Computed values

We ran r2SCAN+SOC on a neutral As vacancy in BaCuAs (P63/mmc) (24-atom cell, from the pure elements) and found that its E_form is 3.82 eV.

When the (110) surface of V4MoPt5 (P4/mmm) (3.8 Å film) is calculated with vdW-DF-C09, the average DOS within approximately ±0.2 eV of the Fermi level is 1.159 states/eV per atom.

We ran LDA on a neutral As-on-Sb antisite (As(Sb)) (next to 4 Ga) in monoclinic Ga₃AlAs₂Sb₂ (Pm, no. 6) (supercell of 32 atoms) and found that its calculated electronic gap between occupied and empty levels is 0.000 eV.

We ran r2SCAN on Na substituting for W in WPt2 (Immm) (1 in 9) and found that its substitutional energy is 1.32 eV.

We ran PBEsol on a neutral vacancy on the Os sublattice (V(Os)) in skutterudite LaOs₄As₁₂ (supercell of 34 atoms) and found that its average DOS within approximately ±0.4 eV of the Fermi level is 0.196 states/eV per atom.

When orthorhombic NiSeO₃ (Pnma, no. 62) is calculated with PBEsol (remark: not the ground state), the magnetic moment per atom is 0.40 μB per atom.

We ran SCAN+rVV10 on a neutral Ta vacancy (site 1 of 2) in ZrTa3C4 (R-3m) (32-atom cell) and found that its average DOS within approximately ±0.4 eV of the Fermi level is 0.250 states/eV per atom.

When cubic KTaO₃ (Pm3̄m, no. 221) is calculated with HSEsol, the calculated largest gap near E_F is 3.499 eV and the calculated electronic gap between occupied and empty levels is 3.499 eV. Measurements on KTaO3 (Pm-3m) find a band gap of 3.6 eV (powder, diffuse reflectance absorption spectroscopy).